Calculated properties

Within GW (G0W0@PBE), hexagonal AsCsI2Sr2 [P-6m2, #187] is found to have a calculated band gap of 1.28 eV.
hexagonal Al3Co2Sm [P6/mmm, #191] (+1% isotropic strain within the (0001) plane) was studied in DFT (PBEsol), where its out-of-plane strain normal to (0001) equals -0.926 %.
Within HSE06@PBE, an ultrathin sheet of GeS4Sb2 is found to have a calculated band gap of 0.50 eV.
Within DFT (PBEsol), 4H-barium manganite (-3% isotropic strain within the (11-20) plane) (remark: not the ground state) is found to have an out-of-plane strain normal to (11-20) of 2.099 %.
tetragonal N11Si6Y3 [P4bm, #100] (uniaxial ε_[001] = +2%, ε⊥ = 0) was studied in DFT (PBE), where its directionally averaged hole effective mass (harmonic mean) equals 1.564 mₑ, its elastic strain energy equals 4.385 meV/atom and its axial stress under uniaxial loading (tensile positive) equals 5.975 GPa.
Within DFT (PBE), tetragonal CdSe2Zn [P-4m2, #115] (remark: without LO-TO splitting) is found to have a highest phonon wavenumber at q = 0 (without LO–TO splitting) of 185 1/cm.
HfO2 [Pca21] (+3% biaxial strain in the (001) plane) was studied in DFT (PBEsol), where its elastic strain energy equals 26.39 meV/atom and its mean in-plane normal stress in the tension-positive convention equals 12.18 GPa.
Within optB88-vdW, rhombohedral O6SiSnZn2 [R3, #146] (shear strain of +3.38% between the [0001] and [1-100] directions) is found to have an elastic strain energy of 2.359 meV/atom and a shear stress component of 2.911 GPa.
rhombohedral FeO3Tl [R-3c, #167] was studied in DFT (r2SCAN), where its net spin moment equals 1.00 μB/atom.
Within GFN1-xTB (tight binding), orthorhombic B2NP [Pmm2, #25] is found to have a volume of 12.4 A^3/atom.
Within MACE-MPA-0 (machine-learned potential), cubic Rb4S4Se [P-43m, #215] is found to have a B0 of 13 GPa.
Within DFT (PBEsol), Mo3Ni [Pm-3m] (on the lattice of Fe3Ni) is found to have a mean Fermi speed of 7.852 10⁵ m/s, a GH of 230.0 GPa, a modulus of elasticity (Hill average) of 627.2 GPa, an elastic constant C11 of 900.1 GPa, an elastic constant C12 of 700.2 GPa and an elastic constant C44 of 397.5 GPa.
Within PBE0, tetragonal Cl4F2K3Sc [I4/mmm, #139] is found to have a calculated band gap of 6.31 eV.
Within DFT (PBE), cubic BaClF [F-43m, #216] (external pressure of 4 GPa) is found to have a volume of 25.5 A^3/atom. In experiments on BaClF (P4/nmm) at ambient pressure, the volume is 23.25 Å³/atom (diffraction).
Within MS2, purple plague (AuAl2) [Fm-3m, #225] (external pressure of 12 GPa) is found to have a near-Fermi-level density of states (DOS, window half-width ≈ 0.2 eV) of 0.283 states/eV per atom and a mean Fermi speed of 11.23 10⁵ m/s.
Within DFT (r2SCAN), rhombohedral AlGaO6Sc2 [R3, #146] is found to have a directionally averaged hole effective mass (harmonic mean) of 1.621 mₑ.